Computed values

r2SCAN gives trigonal Ag1 O6 Ru1 Ta1 (P312, trigonal) a cell parameter a of 5.189 Å, a c of 4.726 Å, a crystal density of 7.323 g/cc and an average nearest-neighbor distance of 1.988 Å.
SevenNet-0 (machine-learned potential) predicts that cubic Ni7 Ta1 (Fm-3m, cubic) (-3% uniaxial strain along [110]) has an E_strain of 6.623 meV per atom and a uniaxial tensile stress (negative in compression) of -6.618 GPa.
r²SCAN+rVV10 predicts that monoclinic As4 Ge1 Sn1 Te8 (C2/m, monoclinic) has a formation energy from the elements of 0.0 eV atom⁻¹.
HSE06 gives orthorhombic Cu2 Pb1 S2 Te1 (Imm2, orthorhombic) (at 0.5 GPa) a calculated band gap of 0.0 eV.
PET-OMat-S (machine-learned potential) gives CoAu5In2Bi2 (P3m1) (remark: without LO-TO splitting) an ω_max(Γ) of 134 1/cm.
HSE06 predicts that triclinic Al3 Ga1 P4 S12 Se4 (P1, triclinic) (+1% biaxial strain in the (001) plane) has a calculated band gap of 3.1 eV.
BEEF-vdW gives trigonal As2 Ba1 Zn2 (P-3m1, trigonal) a bulk modulus K of 47 GPa.
HSE06+D3(BJ) gives triclinic C12H16Cl4N2O6Pt (P-1, triclinic) a calculated band gap of 2.6 eV.
HSE06 gives trigonal Ta2 Te8 V1 W1 (P3m1, trigonal) (+0.8% biaxial strain in the (0001) plane) (remark: doubtful: the k-mesh, or the interpolation on it, may be too coarse) a net magnetic moment μ of 0.2 μB/atom.
EAM (force field) predicts that monoclinic Ag3 Au8 (C2/m, monoclinic) (+3% biaxial strain in the (001) plane, other dimensions held) has an E_strain of 26.80 meV per atom and a ⟨σ∥⟩ (tension positive) of 7.694 GPa.
HSE06+D3 predicts that monoclinic Br2 Cl4 H1 Os1 (C2/m, monoclinic) (-2% biaxial strain in the (100) plane) has a calculated band gap of 1.8 eV.
HSE06 gives rhombohedral La1 Nb1 P2 (R-3m, rhombohedral) (on the lattice of LaHfP2) a calculated band gap of 0.0 eV.
HSE06 predicts that monoclinic Fe1 P4 Ru1 (P2/m, monoclinic) (remark: doubtful: the k-points may have missed a band edge, or a crossing of bands) has a calculated minimum direct energy gap of 1.991 eV.
PBEsol+DMFT gives hexagonal Ge2 Mn3 Zn1 (P6/mmm, hexagonal) a largest long-lived d-shell local moment in the paramagnetic state of 1.784 μB, a largest instantaneous d-shell magnetic moment of 2.522 μB and a quasiparticle mass renormalization of 4.282.
r2SCAN gives monoclinic Fe5 Ni6 Sn1 (C2/m, monoclinic) a density of states N(E) averaged over approximately EF ± 0.4 eV of 0.623 states/eV per atom, a spin polarization around the Fermi energy of -52.00 % and a maximum site-projected spin moment of 3.004 μB.
PET-OMat-S+D3(BJ) (machine-learned potential) predicts that monoclinic C2H9N4Te4P (Cc, monoclinic) (at 2.5 GPa) (remark: without LO-TO splitting) has an ω_max(Γ) of 3395 1/cm.
PBEsol gives Rb2WClI2Br3 (Fmm2) a mean atomic volume of 33 Å^3/atom.
HSE06 predicts that wolframite-type magnesium tungstate (-1.5% uniaxial strain along [010], other dimensions held) has a calculated band gap of 4.9 eV. In the lab, unstrained MgWO4 (P2/c) shows a band gap of 4.95 eV (77 K, excitation threshold of thermally stimulated luminescence).
HSEsol predicts that La3Au3Bi2AsH3 (R3) (remark: doubtful) has an electron band mass of 0.88 m_e.
r²SCAN+SOC predicts that CeFe2In3 (P6/mmm) (remark: doubtful) has a net magnetic moment μ of 0.0 μB/atom.
HSE06 gives tetragonal Hf2 Mo1 Pt1 (P4/mmm, tetragonal) (remark: without LO-TO splitting) an ω_max(Γ) of 204 1/cm.
HSE06 predicts that hexagonal Ga2 Mg2 O5 (P6_3/mmc, hexagonal) (on the lattice of Mg2In2O5) has a calculated minimum direct energy gap of 2.893 eV, a hole effective mass mh* harmonically averaged over directions of 2.873 m_e and a median energy of optical transitions of 8.935 eV.
PBEsol gives orthorhombic Ag1 S2 Te1 (Pmn2_1, orthorhombic) (+2% biaxial strain in the (010) plane) a calculated band gap of 0.0 eV.
r2SCAN predicts that Zn2Cd2S2SeTe (Ama2) has a crystal density of 5.120 g/cc, an average nearest-neighbor distance of 2.464 Å, a cell parameter a of 8.247 Å, a lattice constant b of 8.304 Å and a c of 11.86 Å.
LDA predicts that monoclinic C4 Hf2 Ta1 W1 (C2/m, monoclinic) (remark: doubtful: it includes the strain energy of another functional's geometry) has a formation energy from the elements of -0.7 eV atom⁻¹.
PBEsol predicts that Fe4CoGa5 (P4/mmm) (+1% biaxial strain in the (001) plane) has a calculated band gap of 0.0 eV.
PET-OMat-S+D3(BJ) (machine-learned potential) predicts that monoclinic Na5 Np1 O6 (C2/m, monoclinic) (+1.5% biaxial strain in the (100) plane) has an E_strain of 2.189 meV per atom and a ⟨σ∥⟩ (tension positive) of 1.806 GPa.
r2SCAN predicts that cubic Cr1 Fe2 Mn1 (Fm-3m, cubic) (remark: doubtful) has a Debye characteristic temperature from elastic data of 309.7 K.
PBEsol gives orthorhombic Co5 Ru1 W2 (Amm2, orthorhombic) a formation energy from the elements of -0.1 eV atom⁻¹.
r2SCAN predicts that Cu3PSe4 (I-42m) has a hole effective mass mh* harmonically averaged over directions of 0.167 m_e, a Hill shear modulus of 30.25 GPa, a Young's modulus E in the Hill approximation of 79.61 GPa, an elastic constant C11 of 98.91 GPa and an elastic constant C12 of 57.38 GPa.
SevenNet-0 (machine-learned potential) gives monoclinic Ag2 Al1 Ga1 O4 (P2/m, monoclinic) a bulk modulus K of 138 GPa.
r²SCAN+D3(BJ) predicts that tetragonal Rh1 Ti8 (I4/mmm, tetragonal) has a formation energy from the elements of -0.1 eV atom⁻¹.